lithium metathioborate (LiBS2) (P3m1); LDA; lowest optical phonon frequency at Γ (imaginary shown as negative): 122.7 cm-1; ⟨ε_∞⟩: 6.389; static refractive index n(0) averaged over directions: 2.528
TiPt (R-3m); PW91+SOC; D(E) averaged from about 0.2 eV below to about 0.2 eV above E_F: 1.357 states/eV per atom; mean Fermi speed: 3.135 10⁵ m/s
HfZrV2Si4 (Pmmm); optB86b-vdW; D(E) averaged from about 0.2 eV below to about 0.2 eV above E_F: 0.569 states/eV per atom
Ag2TaNbS6 (Pmc21); rev-vdW-DF2; calculated E_g^dir: 0.343 eV
alpha-tungsten, +0.75% biaxial strain in the (110) plane; GFN1-xTB (tight binding); mean atomic volume: 17.3 Å3/atom [observed: unstrained W (Im-3m): volume = 15.85 Å³/atom (298 K, diffraction)]
Cs3RbLi2In2Br12 (R3m), on the lattice of Cs3RbLi2In2Cl12; r2SCAN; average distance from each atom to its closest neighbor: 2.801 Å; ⟨d_NN⟩ (Br site, 2-fold coordination): 2.611 Å
SnBi2Sb2Te7 (P3m1); LDA (remark: doubtful: the gap is so narrow that the bands may be crossed or inverted); calculated band-gap energy: 0.12 eV
LaInO3 (P3m1); LDA; ΔH_f: -2.73 eV/atom
AlF3 (Pm-3m), started as Pm-3m; GW (G₀W₀@PBEsol); calculated band-gap energy: 12.20 eV [observed: AlF3 (R-3c): band gap = 11.0 eV (approximate value)]
ordered Si0.5Sn0.5 (I-4m2); GFN1-xTB (tight binding); lowest optical phonon frequency at Γ (imaginary shown as negative): 25.12 cm-1
Mn (Fm-3m); MACE-MPA-0 (machine-learned potential); mean atomic volume: 11.3 Å3/atom [observed: Mn (I-43m): volume = 12.21 Å³/atom (298 K, diffraction)]
ordered Ga0.5Al0.5Sb (R3m), +3.38% shear strain between [1-100] and [11-20]; CHGNet 0.3.0+D3(BJ) (machine-learned potential) (remark: without LO-TO splitting); top zone-centre optical mode: 274 cm-1
Fe2PBr (P4mm), spins alternating (001) planes; PBE+D3(BJ); net magnetization: 0.00 μB/atom
SnGeSe4 (P-3m1); RPBE+D3 (remark: doubtful: it includes the strain energy of another functional's geometry); ΔH_f: -0.22 eV/atom
NbMo (Pm-3m); PBEsol; D(E) averaged from about 0.2 eV below to about 0.2 eV above E_F: 0.584 states/eV per atom; mean Fermi speed: 8.494 10⁵ m/s; direction-averaged Drude plasma frequency: 8.489 eV; direction-averaged resistivity scaling figure of merit (ρ_0λ): 6.223 10⁻¹⁶ Ω m²
Sm2Cr3Ge5 (C2/c); PBE; ΔH_f: -0.33 eV/atom
FeNiB (Ima2); LDA (VWN); D(E) averaged from about 0.2 eV below to about 0.2 eV above E_F: 0.827 states/eV per atom; DOS spin polarization near E_F: -33.72 %; maximum local spin moment: 1.652 Bohr magnetons
silver (Ag) (Im-3m); vdW-DF-cx; calculated band-gap energy: 0.00 eV [observed: Ag (phase not stated): band gap = 0 eV (a metal, no gap)]
InNbS4 (R-3m); PBEsol; calculated band-gap energy: 0.00 eV
Cd3Se2Te (P3m1); bond-order (force field); mean atomic volume: 29.5 Å3/atom
CaAu2O4 (I41/a), on the lattice of SrAu2O4; PBE; electron band mass: 3.05 m0
barium zirconium selenide (BaZrSe3) (Pnma); r2SCAN; Hill shear modulus: 26.23 GPa; modulus of elasticity (Hill average): 66.18 GPa; ν (Hill average): 0.262; polycrystalline longitudinal sound velocity: 3.830 km/s; isotropic aggregate V_S: 2.176 km/s
PbZrO3 (Amm2); PBEsol; calculated band-gap energy: 2.61 eV
Ruddlesden–Popper bilayer strontium ruthenate (I4/mmm), -1.5% uniaxial strain along [110]; PBEsol (remark: doubtful); maximum local spin moment: 0.611 Bohr magnetons; elastic strain energy: -0.996 meV/atom
Li2AgBi (Fm-3m); PBE; D(E) averaged from about 0.4 eV below to about 0.4 eV above E_F: 0.232 states/eV per atom
Al2AsSb (P3m1); revPBE; calculated band-gap energy: 0.29 eV
TiTa (P3m1); PBEsol; calculated band-gap energy: 0.00 eV
RuIrGeSi (P4mm), -1% biaxial strain in the (001) plane; SevenNet-l3i5 (machine-learned potential); elastic strain energy: 2.149 meV/atom; mean in-plane stress σ_∥ (positive = tensile): -2.446 GPa
PbS, sheet; r2SCAN; ionization potential (IP): 4.65 eV
ordered Sn0.75Si0.25C (P-43m), +1.2% biaxial strain in the (001) plane; PBE; mass density: 6.013 g/cc; average distance from each atom to its closest neighbor: 2.044 Å; shortest Si nearest-neighbour distance: 1.950 Å; longest Si bond length in the first coordination shell: 1.950 Å; perpendicular strain ε_⊥ along the (001) normal: -1.025 %
Ru5Rh3 (Im-3m); PBEsol; mass density: 12.23 g/cc; average distance from each atom to its closest neighbor: 2.618 Å; lattice parameter a: 6.046 Å; ⟨d_NN⟩ (Rh site, 8-fold coordination): 2.618 Å
palladium (Pd) (Fm-3m); PBE; bulk modulus B: 171 GPa [observed: bulk modulus = 176 GPa (polycrystal)]